| Compound | Space group | Case | Theory | Result | measured |
|---|---|---|---|---|---|
| Ti4O5 | I4/m | - | hybrid DFT (HSE06) | calculated bandgap 0.00 eV | - |
| C12H8AgN5O3 | C2, No. 5 | under an applied pressure of 4 GPa | r2SCAN+D3(BJ)-ATM | average volume per atom 9.1 Å^3/atom | C12H8AgN5O3 (C2) at ambient pressure: volume 11.46 Å³/atom (293 K, diffraction) |